DFT results

Compound	Space group	System	Theory	Remark	Result	observed
Ca₂FeCo₃Si₄	C222, #21	-	DFT-r2SCAN	-	density 4.745 g/cm³; mean distance to the nearest neighbour 2.403 Å; lattice constant a 5.507 Å; lattice constant b 9.813 Å; lattice constant c 5.507 Å; mean distance from Fe to its 4 nearest neighbours 2.235 Å	-
Cs₂SbOF₅	I4mm, #107	-	DFT-HSE06	-	calculated band gap 5.0 eV	-
Pd₂Ni₃In₃	P6̄2m, #189	-	SOGGA11	-	formation energy -0.2 eV per atom	-
YZr3	Pmm2	-	rev-vdW-DF2	doubtful: the average over energy may be far from the value at the Fermi level itself, and can even change the other way	density of states within about 0.2 eV of the Fermi level 0.946 states/eV per atom; mean Fermi velocity 2.603 10⁵ m/s	-
Al3GaN4	Amm2	-	DFT-r2SCAN	-	calculated band gap 3.8 eV	Al0.75Ga0.25N (alloy, wurtzite, P63mc): band gap 5.25 eV (film, 300 K, deep-UV photoluminescence)
Hf₂ZrIn	P4/mmm, #123	-	DFT-r2SCAN	-	density of states within about 0.2 eV of the Fermi level 0.817 states/eV per atom; mean Fermi velocity 3.598 10⁵ m/s	-
NbCuSe2	P63mc	-	PBEsol+SOC	-	calculated band gap 0.0 eV	-
W₂GaC	R3m, #160	ε_biax = +2.4% in the (0001) plane	DFT-HSE06	without LO-TO splitting	highest zone-center phonon 643 cm⁻¹	-
Y₄Te₃S₄	C2/m, #12	+3.6% [100]/[010] shear strain	PET-MAD-S 1.6 (machine-learned potential)	-	energy relative to the unstrained cell 2.638 meV/atom; shear stress 0.834 GPa	-
TiFeCoGa	F4̄3m, #216	-	AM05	-	formation energy -0.6 eV per atom	-
NaGaTe₂	P4̄m2, #115	-	DFT-PBEsol	-	volume 34 Å³ per atom	-
Li₄PoTe	P4/mmm, #123	-	WC	doubtful: it includes the strain energy of another functional's geometry	energy of mixing from Li2Po and Li2Te in the Fm-3m structure 2.088 meV/atom	-